N12 run on B1 lead telluride, +0.75% [110] uniaxial strain finished: volume = 34.2 Å³ per atom [measured: unstrained PbTe (Fm-3m): volume = 33.73 Å³/atom (diffraction)]
r²SCAN run on IrAl3 [P2/c] finished: density of states within about 0.2 eV of the Fermi level = 0.270 states/eV per atom
PET-OMat-S (machine-learned potential) run on CsRbZn2As2 [P-3m1] finished: lowest optical phonon at the zone centre (negative if imaginary) = 36.99 cm⁻¹, mean lattice thermal conductivity at 300 K = 2.251 W/(m K), lattice thermal conductivity across the c axis at 300 K = 2.986 W/(m K), lattice thermal conductivity along the c axis at 300 K = 0.781 W/(m K), mean lattice thermal conductivity at 300 K with a single isotope of each element = 2.283 W/(m K)
PBEsol run on AuAg₂In [I4/mmm, no. 139] finished: volume = 17.8 Å³ per atom